First-principles data

We ran r2SCAN0 on post-perovskite calcium iridate and found that its spin magnetic moment of Ir is 0.51 μ_B.
Measurements on Li2IrO3 (C2/m) find an ordered moment of 0.4 μB (for Ir, 5.9 K, neutron powder diffraction). We ran PBE0 on honeycomb lithium iridate and found that its spin magnetic moment of Ir is 0.52 μ_B.
We ran r2SCAN+D3 on HoIr (space group Pm-3m) (remark: 4f moments left out) and found that its spin magnetic moment of Ir is 0.18 μ_B.
We ran rev-vdW-DF2 on B2 YIr (space group Pm-3m) and found that its spin magnetic moment of Ir is 0.00 μ_B.